Computed values

PBEsol gives Fe3Pt (P4/mmm, #123) a DOS within ~0.2 eV of E_F of 0.954 states/eV per atom, a Fermi velocity averaged over the Fermi surface of 2.589 10⁵ m/s, a degree of spin polarisation around E_F of -59.88 %, a max. atomic spin moment m_s of 2.789 Bohr magnetons and an energy per atom referenced to the P2/m structure of -21.49 meV atom⁻¹. Measurements on Fe3Pt (Cu3Au type, Pm-3m) find an ordered moment of 2.7 μB (for Fe, 4.2 K, atomically ordered).
r²SCAN gives Ce2N2Cl5 (Cmmm) (at 2 GPa) (remark: doubtful) a DOS within ~0.2 eV of E_F of 1.010 states/eV per atom.
r²SCAN gives ordered PbGe0.75Sn0.25 (Cmm2, #35) (biaxially strained by +1% in the (100) plane) a DOS within ~0.2 eV of E_F of 0.261 states/eV per atom and an avg. in-plane stress (+ = tension) of 0.570 GPa.
TASK gives YCuO3 (Pm-3m) (on the lattice of LaCuO3) a DOS within ~0.2 eV of E_F of 0.207 states/eV per atom.
BLYP gives SiC (P-4m2, #115) (biaxially strained by +0.5% in the (001) plane) a DOS within ~0.2 eV of E_F of 0.273 states/eV per atom.
HSE06 predicts that Fe2AlB2 (Cmmm) has a DOS within ~0.2 eV of E_F of 0.141 states/eV per atom, a degree of spin polarisation around E_F of 5.47 % and a max. atomic spin moment m_s of 1.754 Bohr magnetons. Experiment gives it an ordered moment of 1.19 μB (powder, for Fe, 2 K, saturation magnetization per Fe atom).
LDA gives Fe6InGaB (P-6) (no spin) a DOS within ~0.2 eV of E_F of 2.036 states/eV per atom.
WC predicts that ScTiN2 (P4/mmm, #123) has a DOS within ~0.2 eV of E_F of 0.292 states/eV per atom and a Fermi velocity averaged over the Fermi surface of 6.424 10⁵ m/s.
HISS+SOC gives Pt2Ga5 (R-3m, #166) a DOS within ~0.2 eV of E_F of 0.293 states/eV per atom.
r²SCAN predicts that Au2Pb5 (R-3m) (at 1 GPa) has a DOS within ~0.2 eV of E_F of 0.507 states/eV per atom.
PBEsol+D3(BJ) gives Au2CdGeS4 (Amm2) a DOS within ~0.2 eV of E_F of 0.207 states/eV per atom.
PBEsol gives FePt3 (I4/mmm, #139) (biaxially strained by +1.5% in the (001) plane) a DOS within ~0.2 eV of E_F of 1.089 states/eV per atom, a Fermi velocity averaged over the Fermi surface of 2.714 10⁵ m/s, a degree of spin polarisation around E_F of -3.50 %, a max. atomic spin moment m_s of 3.095 Bohr magnetons, a m_L (most magnetic element) of 0.088 Bohr magnetons and a strain energy of 5.532 meV atom⁻¹. As measured, unstrained FePt3 (Pm-3m) has an ordered moment of 3.3 μB (for Fe).
HSE06+D3(BJ) gives BiS (C2/m, #12) a DOS within ~0.2 eV of E_F of 0.099 states/eV per atom.
vdW-DF predicts that Hf3Mo4 (I4/mmm, #139) has a DOS within ~0.2 eV of E_F of 1.296 states/eV per atom.
BLYP gives TiP (Fm-3m, #225) (lattice fixed to that of ScP) a DOS within ~0.2 eV of E_F of 1.039 states/eV per atom, a Fermi velocity averaged over the Fermi surface of 3.627 10⁵ m/s, a Voigt–Reuss–Hill shear modulus of 44.21 GPa, a Young's modulus (Voigt–Reuss–Hill average) of 102.7 GPa, a C11 of 103.2 GPa and a C12 of 24.17 GPa.
SCAN+rVV10 predicts that TaRh (P4/nmm, #129) has a DOS within ~0.2 eV of E_F of 0.809 states/eV per atom and a Fermi velocity averaged over the Fermi surface of 4.157 10⁵ m/s.
HSE12s predicts that Zr2Al3 (Fdd2, #43) (biaxially strained by -3% in the (001) plane) has a DOS within ~0.2 eV of E_F of 0.419 states/eV per atom.
r2SCAN+D3(BJ)-ATM gives 6R-TaSe2 (at 4.5 GPa) a DOS within ~0.2 eV of E_F of 0.542 states/eV per atom.
r²SCAN predicts that Hf2FeIr3 (Cmmm, #65) has a DOS within ~0.2 eV of E_F of 0.463 states/eV per atom, a degree of spin polarisation around E_F of -41.16 %, a Voigt–Reuss–Hill shear modulus of 81.77 GPa, a Young's modulus (Voigt–Reuss–Hill average) of 218.9 GPa, a max. atomic spin moment m_s of 2.933 Bohr magnetons and a ν (Hill average) of 0.339.
PBEsol gives ZrTiMoPd (P4mm, #99) a DOS within ~0.2 eV of E_F of 0.657 states/eV per atom and a Fermi velocity averaged over the Fermi surface of 3.481 10⁵ m/s.
r2SCAN+D3(BJ)-ATM gives Si2C3 (Imma) a DOS within ~0.2 eV of E_F of 0.210 states/eV per atom.
PBEsol gives ordered LaZn1.5Hg2.5 (C2, #5) a DOS within ~0.2 eV of E_F of 0.498 states/eV per atom.
HSE06 gives NiAu5In4 (C2/m, #12) a DOS within ~0.2 eV of E_F of 0.354 states/eV per atom.
HSEsol predicts that CoPt3Mn4 (C2/m, #12) (remark: not the ground state) has a DOS within ~0.2 eV of E_F of 0.388 states/eV per atom, a degree of spin polarisation around E_F of -36.37 % and a max. atomic spin moment m_s of 4.179 Bohr magnetons.